Computed values

GGA-PBEsol predicts that La2TiRuO6 [P4/mmm] (at a pressure of 4 GPa) has a N(E) within ~0.2 eV of EF of 0.288 states/eV per atom. GGA-PBE gives wurtzite GeC [P63mc] a calculated Eg^dir of 2.962 eV. DFT-LDA gives ZrPtS2Se2 [Pm] (remark: doubtful: it includes the strain energy of another functional's geometry) a formation energy of -0.93 eV per atom. DFT-LDA gives FeCoC2O6 [R-3] (under biaxial strain of -2.4% in the (0001) plane, other dimensions fixed) an average nearest-neighbor distance ⟨dNN⟩ of 1.429 Å, a shortest bond length from O to its first coordination sphere of 1.284 Å and a distance from oxygen to the furthest atom in its first coordination sphere of 1.284 Å. Experiment gives NbS (P-6m2) a volume of 15.55 Å³/atom (diffraction). GGA-PBEsol predicts that niobium monosulfide [P-6m2] has an average volume per atom of 15.1 Å^3/atom. r²SCAN gives ScZnInO4 [R3m] (+1.5% biaxial strain in the (11-20) plane) a hole effective mass (harmonic mean over directions) of 1.825 m0, a strain energy per atom of 3.568 meV atom⁻¹ and a mean biaxial stress (tension positive) of 3.232 GPa. Experiment gives TiC (Fm-3m) a formation enthalpy of -186 kJ/mol (298 K, calorimetry). GGA-PBEsol predicts that B1 titanium carbide has a formation energy of -0.93 eV per atom. GGA-PBEsol gives rock-salt SrTe [Fm-3m] (+3% biaxial strain in the (001) plane, other dimensions held) a total (electronic + ionic) dielectric constant of 12.9. In experiments on PbTiO3 (P4mm), a = 3.9 Å (tetragonal perovskite, ceramic, 300 K, powder XRD) and the density is 7.78 g/cm³ (ceramic). GGA-PBE gives tetragonal PbTiO3 [P4mm] an a-axis lattice constant of 3.842 Å, a lattice parameter c of 4.760 Å, a ρ of 7.163 g cm⁻³, an average nearest-neighbor distance ⟨dNN⟩ of 1.993 Å, a shortest bond length from Ti to its first coordination sphere of 1.747 Å and a distance from titanium to the furthest atom in its first coordination sphere of 1.747 Å. GGA-PBEsol gives InB2AlN4 [P-4m2] a bulk modulus B of 243 GPa. In experiments on Mg2Si (Fm-3m), the band gap is 0.77 eV (antifluorite, 0 K, indirect). GW (G₀W₀@PBE) predicts that cubic magnesium silicide has a calculated band-gap energy of 0.61 eV. GGA-PBEsol gives SnGe2O6 [C2] (remark: doubtful) a hole effective mass (harmonic mean over directions) of 5.399 m0. Measurements on unstrained Si2N2O (Cmc21) find a volume of 11.81 Å³/atom (diffraction). GGA-PBEsol predicts that sinoite (disilicon dinitride oxide) (biaxially strained by +3% in the (001) plane) has an average volume per atom of 12.6 Å^3/atom. r²SCAN gives TiNbRu4IrAl3 [Amm2] an average volume per atom of 14.2 Å^3/atom. In experiments on SiO2 (P41212) at ambient pressure, the volume is 14.27 Å³/atom (296 K, diffraction). GGA-PBEsol gives low cristobalite (silica) (at a pressure of 10 GPa) an average volume per atom of 10.7 Å^3/atom. GGA-PBE gives B2 TiRu a N(E) within ~0.2 eV of EF of 0.261 states/eV per atom, an average vF of 7.053 10⁵ m/s, a VRH shear modulus G of 111.4 GPa, a modulus of elasticity (Hill average) of 285.5 GPa, a single-crystal elastic constant C11 of 422.2 GPa and a single-crystal elastic constant C12 of 115.5 GPa.